Computed values

| Crystal | Symmetry | Theory | Result | experimental value |
|---|---|---|---|---|
| RuSe₂ | Pa3̄, No. 205 | Boltzmann equation in r2SCAN | off-diagonal share of the lattice thermal conductivity at 300 K from r2SCAN Boltzmann transport 1.11 %; κL,max/κL,min at 300 K (r2SCAN, BTE) 1.00; minimum principal component of κph(300 K) from the BTE at the r²SCAN level 22.23 W/(m K); mean ratio of phonon line width to phonon frequency at 300 K (DFT-BTE, r2SCAN) 0.17 %; average lattice thermal conductivity at 300 K from the Boltzmann transport equation with r2SCAN 22.23 W/(m K) | - |
| ordered SnTe₀.₂₅Se₀.₇₅ | Pm, No. 6 | Boltzmann equation in r2SCAN+rVV10 | off-diagonal share of the lattice thermal conductivity at 300 K from r2SCAN Boltzmann transport 6.21 %; κL,max/κL,min at 300 K (r2SCAN, BTE) 3.86; minimum over directions of the lattice thermal conductivity (LTC) at 300 K using r²SCAN with a dispersion correction 0.578 W/(m K); average frequency-normalised phonon broadening at 300 K from r2SCAN including dispersion interactions 2.0 %; average lattice thermal conductivity at 300 K from the Boltzmann transport equation with r2SCAN 1.27 W/(m K) | - |
| Pr3O4Br | Cmcm | Boltzmann equation in r2SCAN | off-diagonal share of the lattice thermal conductivity at 300 K from r2SCAN Boltzmann transport 5.20 %; κL,max/κL,min at 300 K (r2SCAN, BTE) 2.03; minimum principal component of κph(300 K) from the BTE at the r²SCAN level 2.76 W/(m K); mean ratio of phonon line width to phonon frequency at 300 K (DFT-BTE, r2SCAN) 1.84 %; average lattice thermal conductivity at 300 K from the Boltzmann transport equation with r2SCAN 4.31 W/(m K); mean phonon thermal conductivity κph at 300 K and 50 nm grain size calculated with the r2SCAN functional 3.1 W/(m K) | - |
| GaZnAgSe₃ | Cm, No. 8 | Boltzmann equation in r2SCAN+rVV10 | off-diagonal share of the lattice thermal conductivity at 300 K from r2SCAN Boltzmann transport 5.53 %; κL,max/κL,min at 300 K (r2SCAN, BTE) 1.47; minimum principal component of κph(300 K) from the BTE at the r²SCAN level 1.60 W/(m K); mean ratio of phonon line width to phonon frequency at 300 K (DFT-BTE, r2SCAN) 3.37 %; average lattice thermal conductivity at 300 K from the Boltzmann transport equation with r2SCAN 1.88 W/(m K); direction-averaged lattice thermal conductivity κL for 20 nm grains at 300 K from dispersion-corrected r2SCAN 0.898 W/(m K) | - |
| Zn5Se4S | R3m | Boltzmann equation in r2SCAN+rVV10 | off-diagonal share of the lattice thermal conductivity at 300 K from r2SCAN Boltzmann transport 1.00 %; κL,max/κL,min at 300 K (r2SCAN, BTE) 1.17; minimum principal component of κph(300 K) from the BTE at the r²SCAN level 13.65 W/(m K); mean ratio of phonon line width to phonon frequency at 300 K (DFT-BTE, r2SCAN) 1.40 %; direction-averaged lattice thermal conductivity κL at 300 K from dispersion-corrected r2SCAN 15.2 W/(m K) | - |
| rock-salt SrPo | - | Boltzmann equation in r2SCAN | off-diagonal share of the lattice thermal conductivity at 300 K from r2SCAN Boltzmann transport 0.58 %; κL,max/κL,min at 300 K (r2SCAN, BTE) 1.00; minimum principal component of κph(300 K) from the BTE at the r²SCAN level 6.28 W/(m K); mean ratio of phonon line width to phonon frequency at 300 K (DFT-BTE, r2SCAN) 1.25 %; average lattice thermal conductivity at 300 K from the Boltzmann transport equation with r2SCAN 6.28 W/(m K) | - |
| Ga₂MgTe₂Se₂ | C2, No. 5 | Boltzmann equation in r2SCAN | off-diagonal share of the lattice thermal conductivity at 300 K from r2SCAN Boltzmann transport 1.00 %; κL,max/κL,min at 300 K (r2SCAN, BTE) 1.35; minimum principal component of κph(300 K) from the BTE at the r²SCAN level 4.50 W/(m K); mean ratio of phonon line width to phonon frequency at 300 K (DFT-BTE, r2SCAN) 0.90 %; lattice thermal conductivity (κxx + κyy + κzz)/3 at 300 K in r2SCAN 5.21 W/(m K) | - |
| Al₄Y₂Sr₆O₁₅ | C2, No. 5 | Boltzmann equation in r2SCAN | off-diagonal share of the lattice thermal conductivity at 300 K from r2SCAN Boltzmann transport 56.18 %; κL,max/κL,min at 300 K (r2SCAN, BTE) 1.20; minimum principal component of κph(300 K) from the BTE at the r²SCAN level 1.07 W/(m K); mean ratio of phonon line width to phonon frequency at 300 K (DFT-BTE, r2SCAN) 6.53 %; lattice thermal conductivity (κxx + κyy + κzz)/3 at 300 K in r2SCAN 1.14 W/(m K) | - |
| Ti4GaAlN2 | P-6m2 | Boltzmann equation in r2SCAN | off-diagonal share of the lattice thermal conductivity at 300 K from r2SCAN Boltzmann transport 0.58 %; mode-averaged phonon linewidth normalized by frequency at 300 K with the r2SCAN meta-GGA 0.6 % | - |
| K₂GeP₂ | Ibam, No. 72 | Boltzmann equation in r2SCAN+rVV10 | off-diagonal share of the lattice thermal conductivity at 300 K from r2SCAN Boltzmann transport 7.45 %; κL,max/κL,min at 300 K (r2SCAN, BTE) 2.54; minimum principal component of κph(300 K) from the BTE at the r²SCAN level 1.29 W/(m K); mean ratio of phonon line width to phonon frequency at 300 K (DFT-BTE, r2SCAN) 2.58 %; average lattice thermal conductivity at 300 K from the Boltzmann transport equation with r2SCAN 2.03 W/(m K) | - |
| Cd₅Li₂O₅ | C2/m, No. 12 | Boltzmann equation in r2SCAN | off-diagonal share of the lattice thermal conductivity at 300 K from r2SCAN Boltzmann transport 12.73 %; mean ratio of phonon line width to phonon frequency at 300 K (DFT-BTE, r2SCAN) 5.60 % | - |
| ordered Mg₀.₅Cd₀.₅Te | P4̄m2, No. 115 | Boltzmann equation in r2SCAN+rVV10 | off-diagonal share of the lattice thermal conductivity at 300 K from r2SCAN Boltzmann transport 0.90 %; κL,max/κL,min at 300 K (r2SCAN, BTE) 1.14; minimum principal component of κph(300 K) from the BTE at the r²SCAN level 4.85 W/(m K); average frequency-normalised phonon broadening at 300 K from r2SCAN including dispersion interactions 1.3 %; average lattice thermal conductivity at 300 K from the Boltzmann transport equation with r2SCAN 5.29 W/(m K) | - |
| cubic Ti₃Zn₂O₈ | - | Boltzmann equation in r2SCAN | off-diagonal share of the lattice thermal conductivity at 300 K from r2SCAN Boltzmann transport 7.49 %; κL,max/κL,min at 300 K (r2SCAN, BTE) 1.00; minimum principal component of κph(300 K) from the BTE at the r²SCAN level 8.20 W/(m K); mean ratio of phonon line width to phonon frequency at 300 K (DFT-BTE, r2SCAN) 2.60 %; lattice thermal conductivity (κxx + κyy + κzz)/3 at 300 K in r2SCAN 8.2 W/(m K) | - |
| Mo₂WO₆ | P4₂/mnm, No. 136 | Boltzmann equation in r2SCAN | off-diagonal share of the lattice thermal conductivity at 300 K from r2SCAN Boltzmann transport 8.52 %; mean ratio of phonon line width to phonon frequency at 300 K (DFT-BTE, r2SCAN) 2.79 % | - |
| BeY₂O₄ | Pnma, No. 62 | Boltzmann equation in r2SCAN | off-diagonal share of the lattice thermal conductivity at 300 K from r2SCAN Boltzmann transport 12.06 %; κL,max/κL,min at 300 K (r2SCAN, BTE) 1.72; minimum principal component of κph(300 K) from the BTE at the r²SCAN level 3.36 W/(m K); mean ratio of phonon line width to phonon frequency at 300 K (DFT-BTE, r2SCAN) 4.04 %; average lattice thermal conductivity at 300 K from the Boltzmann transport equation with r2SCAN 4.33 W/(m K) | - |
| SnHgAg₂Te₄ | I4̄2m, No. 121 | Boltzmann equation in r2SCAN+rVV10 | off-diagonal share of the lattice thermal conductivity at 300 K from r2SCAN Boltzmann transport 11.63 %; average frequency-normalised phonon broadening at 300 K from r2SCAN including dispersion interactions 6.3 % | - |
| MgSiTeO6 | P-31c | Boltzmann equation in r2SCAN | off-diagonal share of the lattice thermal conductivity at 300 K from r2SCAN Boltzmann transport 1.58 %; κL,max/κL,min at 300 K (r2SCAN, BTE) 2.60; minimum principal component of κph(300 K) from the BTE at the r²SCAN level 7.72 W/(m K); mean ratio of phonon line width to phonon frequency at 300 K (DFT-BTE, r2SCAN) 0.95 %; lattice thermal conductivity (κxx + κyy + κzz)/3 at 300 K in r2SCAN 15.9 W/(m K) | - |
| defect chalcopyrite Ga₂CoS₄ | - | Boltzmann equation in r2SCAN+rVV10 | off-diagonal share of the lattice thermal conductivity at 300 K from r2SCAN Boltzmann transport 0.37 %; mean ratio of phonon line width to phonon frequency at 300 K (DFT-BTE, r2SCAN) 0.60 % | - |
| PdSe | P4₂/mmc, No. 131 | Boltzmann equation in r2SCAN | off-diagonal share of the lattice thermal conductivity at 300 K from r2SCAN Boltzmann transport 0.55 %; mean ratio of phonon line width to phonon frequency at 300 K (DFT-BTE, r2SCAN) 0.71 % | - |
| ThNCl | P4/nmm, No. 129 | Boltzmann equation in r2SCAN | off-diagonal share of the lattice thermal conductivity at 300 K from r2SCAN Boltzmann transport 1.71 %; κL,max/κL,min at 300 K (r2SCAN, BTE) 6.04; minimum principal component of κph(300 K) from the BTE at the r²SCAN level 1.82 W/(m K); mean ratio of phonon line width to phonon frequency at 300 K (DFT-BTE, r2SCAN) 1.63 %; lattice thermal conductivity (κxx + κyy + κzz)/3 at 300 K in r2SCAN 7.95 W/(m K) | - |
| YScO₄ | Cm, No. 8 | Boltzmann equation in r2SCAN | off-diagonal share of the lattice thermal conductivity at 300 K from r2SCAN Boltzmann transport 1.82 %; κL,max/κL,min at 300 K (r2SCAN, BTE) 1.23; minimum principal component of κph(300 K) from the BTE at the r²SCAN level 11.11 W/(m K); mean ratio of phonon line width to phonon frequency at 300 K (DFT-BTE, r2SCAN) 1.57 %; lattice thermal conductivity (κxx + κyy + κzz)/3 at 300 K in r2SCAN 12.34 W/(m K) | - |
| chalcopyrite GaCuTe₂ | I4̄2d, No. 122 | Boltzmann equation in r2SCAN | off-diagonal share of the lattice thermal conductivity at 300 K from r2SCAN Boltzmann transport 1.25 %; κL,max/κL,min at 300 K (r2SCAN, BTE) 1.00; minimum principal component of κph(300 K) from the BTE at the r²SCAN level 11.74 W/(m K); mean ratio of phonon line width to phonon frequency at 300 K (DFT-BTE, r2SCAN) 1.01 %; lattice thermal conductivity (κxx + κyy + κzz)/3 at 300 K in r2SCAN 11.8 W/(m K) | thermal conductivity 7.4 W/(m K) (300 K) |
| ZrSc₂O₅ | Cmcm, No. 63 | Boltzmann equation in r2SCAN | off-diagonal share of the lattice thermal conductivity at 300 K from r2SCAN Boltzmann transport 3.66 %; κL,max/κL,min at 300 K (r2SCAN, BTE) 1.41; minimum principal component of κph(300 K) from the BTE at the r²SCAN level 10.30 W/(m K); mean ratio of phonon line width to phonon frequency at 300 K (DFT-BTE, r2SCAN) 1.57 %; average lattice thermal conductivity at 300 K from the Boltzmann transport equation with r2SCAN 12.82 W/(m K); mean phonon thermal conductivity κph at 300 K and 20 nm grain size calculated with the r2SCAN functional 4.67 W/(m K) | - |
| Nb₂SnO₆ | C2/c, No. 15 | Boltzmann equation in r2SCAN | off-diagonal share of the lattice thermal conductivity at 300 K from r2SCAN Boltzmann transport 24.00 %; κL,max/κL,min at 300 K (r2SCAN, BTE) 1.71; minimum principal component of κph(300 K) from the BTE at the r²SCAN level 1.86 W/(m K); mean ratio of phonon line width to phonon frequency at 300 K (DFT-BTE, r2SCAN) 4.00 %; lattice thermal conductivity (κxx + κyy + κzz)/3 at 300 K in r2SCAN 2.46 W/(m K) | - |
| CaGeN | P4/nmm, No. 129 | Boltzmann equation in r2SCAN | off-diagonal share of the lattice thermal conductivity at 300 K from r2SCAN Boltzmann transport 2.52 %; mean ratio of phonon line width to phonon frequency at 300 K (DFT-BTE, r2SCAN) 1.73 % | - |
| BaSe₃ | P4̄2₁m, No. 113 | Boltzmann equation in r2SCAN | off-diagonal share of the lattice thermal conductivity at 300 K from r2SCAN Boltzmann transport 9.10 %; κL,max/κL,min at 300 K (r2SCAN, BTE) 1.10; minimum principal component of κph(300 K) from the BTE at the r²SCAN level 0.96 W/(m K); mean ratio of phonon line width to phonon frequency at 300 K (DFT-BTE, r2SCAN) 3.55 %; average lattice thermal conductivity at 300 K from the Boltzmann transport equation with r2SCAN 1.02 W/(m K); mean phonon thermal conductivity κph at 300 K and 20 nm grain size calculated with the r2SCAN functional 0.593 W/(m K) | thermal conductivity 1.07 W/(m K) (polycrystal, 295 K, total thermal conductivity of a semiconductor) |
| InLiF₄ | Pbcn, No. 60 | Boltzmann equation in r2SCAN | off-diagonal share of the lattice thermal conductivity at 300 K from r2SCAN Boltzmann transport 14.75 %; κL,max/κL,min at 300 K (r2SCAN, BTE) 2.39; minimum principal component of κph(300 K) from the BTE at the r²SCAN level 1.78 W/(m K); mean ratio of phonon line width to phonon frequency at 300 K (DFT-BTE, r2SCAN) 3.51 %; average lattice thermal conductivity at 300 K from the Boltzmann transport equation with r2SCAN 3.21 W/(m K); mean phonon thermal conductivity κph at 300 K and 20 nm grain size calculated with the r2SCAN functional 1.99 W/(m K) | - |
| TiGe₂O₆ | C2/c, No. 15 | Boltzmann equation in r2SCAN | off-diagonal share of the lattice thermal conductivity at 300 K from r2SCAN Boltzmann transport 13.80 %; κL,max/κL,min at 300 K (r2SCAN, BTE) 1.95; minimum principal component of κph(300 K) from the BTE at the r²SCAN level 2.50 W/(m K); mean ratio of phonon line width to phonon frequency at 300 K (DFT-BTE, r2SCAN) 2.83 %; average lattice thermal conductivity at 300 K from the Boltzmann transport equation with r2SCAN 3.35 W/(m K); mean phonon thermal conductivity κph at 300 K and 20 nm grain size calculated with the r2SCAN functional 2.23 W/(m K) | - |
| ZnNa₂GeO₄ | Pc, No. 7 | Boltzmann equation in r2SCAN+rVV10 | off-diagonal share of the lattice thermal conductivity at 300 K from r2SCAN Boltzmann transport 6.03 %; κL,max/κL,min at 300 K (r2SCAN, BTE) 1.53; minimum principal component of κph(300 K) from the BTE at the r²SCAN level 4.97 W/(m K); mean ratio of phonon line width to phonon frequency at 300 K (DFT-BTE, r2SCAN) 2.25 %; direction-averaged lattice thermal conductivity κL at 300 K from dispersion-corrected r2SCAN 6.38 W/(m K) | - |
| CaRh2O4 | Pnma | Boltzmann equation in r2SCAN | off-diagonal share of the lattice thermal conductivity at 300 K from r2SCAN Boltzmann transport 3.39 %; κL,max/κL,min at 300 K (r2SCAN, BTE) 3.39; minimum principal component of κph(300 K) from the BTE at the r²SCAN level 7.41 W/(m K); mean ratio of phonon line width to phonon frequency at 300 K (DFT-BTE, r2SCAN) 1.36 %; average lattice thermal conductivity at 300 K from the Boltzmann transport equation with r2SCAN 14.43 W/(m K); mean phonon thermal conductivity κph at 300 K and 20 nm grain size calculated with the r2SCAN functional 5.5 W/(m K) | - |
| SnZnRb₂Te₄ | I4̄2m, No. 121 | Boltzmann equation in r2SCAN+rVV10 | off-diagonal share of the lattice thermal conductivity at 300 K from r2SCAN Boltzmann transport 5.98 %; κL,max/κL,min at 300 K (r2SCAN, BTE) 2.09; minimum principal component of κph(300 K) from the BTE at the r²SCAN level 0.97 W/(m K); mean ratio of phonon line width to phonon frequency at 300 K (DFT-BTE, r2SCAN) 2.22 %; average lattice thermal conductivity at 300 K from the Boltzmann transport equation with r2SCAN 1.32 W/(m K) | - |
| TiSrGeO₅ | P2₁/c, No. 14 | Boltzmann equation in r2SCAN | off-diagonal share of the lattice thermal conductivity at 300 K from r2SCAN Boltzmann transport 17.24 %; κL,max/κL,min at 300 K (r2SCAN, BTE) 1.56; minimum principal component of κph(300 K) from the BTE at the r²SCAN level 3.21 W/(m K); mean ratio of phonon line width to phonon frequency at 300 K (DFT-BTE, r2SCAN) 2.58 %; average lattice thermal conductivity at 300 K from the Boltzmann transport equation with r2SCAN 3.99 W/(m K) | - |